We ran optB88-vdW on SnF4 [I4/mmm] and found that its unit-cell parameter a is 4.123 Å and its unit cell dimension c is 7.870 Å. In experiments on SnF4 (I4/mmm), a = 4.05, c = 7.93 Å (diffraction).
We ran revPBE on InP and found that its unit-cell parameter a is 6.001 Å. In experiments on InP (F-43m), a = 5.869 Å (zincblende, table headed low temperature).
When Cu3SbSe4 [I-42m] is calculated with rev-vdW-DF2, the unit-cell parameter a is 5.699 Å and the unit cell dimension c is 11.341 Å. When it is measured, a = 5.654 Å.
When PrFe4P12 [Im-3] is calculated with PBE+D3, the unit-cell parameter a is 7.733 Å. When it is measured, a = 7.813 Å (diffraction).